{"compound": "Sc₄GeN₃", "space_group": "P6₃/mmc", "method": "vdW-DF-cx", "density of states within about 0.4 eV of the Fermi energy [states/eV per atom]": 0.181}
{"compound": "FePdSb₄(010)", "space_group": "P2₁/c", "system": "12.7 Å film", "method": "r2SCAN+rVV10", "remark": "doubtful: the cells may differ in a second way, such as a distortion that only some of them made, so their differences needn't come from the stated change", "density of states within about 0.2 eV of the Fermi energy [states/eV per atom]": 0.390}
{"compound": "BaLa₂Co", "space_group": "P3̄m1", "method": "PET-OMat-S (machine-learned potential)", "cell volume per atom [Å3/atom]": 37}
{"compound": "Bi₄As₂S₃", "space_group": "P3̄m1", "system": "neutral missing sulfur atom (VS) (3-fold site), 36-atom cell, from the pure elements", "method": "HSE06+D3(BJ)", "remark": "doubtful: it includes the strain energy of another functional's geometry", "formation energy E_f [eV]": 2.0}
{"compound": "Pb4MgSe3S2", "space_group": "P1", "method": "r2SCAN", "remark": "doubtful", "electron band mass [m_e]": 0.23}
{"compound": "epsilon-InSe", "space_group": "P-6m2", "system": "sheet, 3 layers", "method": "HSE06@PBE", "CBM depth below vacuum [eV]": 4.4, "expt.": "InSe (layered, R3m): electron affinity = 4.45 eV (few layers)"}
{"compound": "fergusonite YNbO4", "space_group": "C2/c", "system": "Ag substituting for Nb, 1 in 4", "method": "HSE06", "lattice parameter a [Å]": 6.895, "b [Å]": 10.89, "c-axis lattice parameter [Å]": 5.042, "mean distance between the dopant and its 4 nearest neighbours [Å]": 1.972, "relative change in volume per atom [%]": -0.325}
{"compound": "TiP₂O₆F₂", "space_group": "P3̄m1", "method": "HISS", "electron band mass [m_e]": 1.46}
{"compound": "NiB₂SiO₆", "space_group": "R3̄", "system": "substitutional iron impurity at the nickel site (FeNi), 1 in 7", "method": "HSE06", "theoretical E_LUMO − E_HOMO [eV]": 3.502, "net spin magnetisation per cell [μ_B]": 16, "maximum local spin moment [μ_B]": 3.707}
{"compound": "La₂MoO₆", "space_group": "P2₁/c", "method": "r2SCAN", "lattice parameter a [Å]": 5.564, "b [Å]": 6.259, "c-axis lattice parameter [Å]": 9.152}
{"compound": "Au₃SnSb₂", "space_group": "I4/mmm", "system": "neutral missing gold atom (VAu) (next to 2 Sb and 4 Sn), 30-atom cell", "method": "HISS", "density of states within about 0.4 eV of the Fermi energy [states/eV per atom]": 0.411}
{"compound": "Cr2TaNbC4", "space_group": "R-3m", "system": "(11-20) surface, 4.6 Å film", "method": "r2SCAN+rVV10", "remark": "doubtful: it includes the strain energy of another functional's geometry", "surface energy [J m-2]": 3.8}
{"compound": "Sr2Zr2Sb2OF2", "space_group": "I4/mmm", "system": "(100) surface, 8.6 Å film", "method": "HSE06", "remark": "doubtful: it includes the strain energy of another functional's geometry", "surface energy [J m-2]": 1.0}
{"compound": "Ga₂Al₂P₃Sb", "space_group": "Pm", "system": "substitutional zinc impurity at the gallium site (ZnGa) (next to 3 P and 1 Sb), 1 in 8", "method": "PET-OMat-S (machine-learned potential)", "energy of substitution [eV]": 0.3}
{"compound": "zincblende zinc polonide", "system": "neutral zinc interstitial (Znᵢ), 32-atom cell", "method": "SCAN0", "net spin magnetisation per cell [μ_B]": 0.000, "maximum local spin moment [μ_B]": 0.000}
{"compound": "Mo₂AsP", "space_group": "P6̄m2", "system": "neutral missing phosphorus atom (VP), 36-atom cell, from the pure elements", "method": "N12", "remark": "doubtful: it includes the strain energy of another functional's geometry", "formation energy E_f [eV]": 4.2}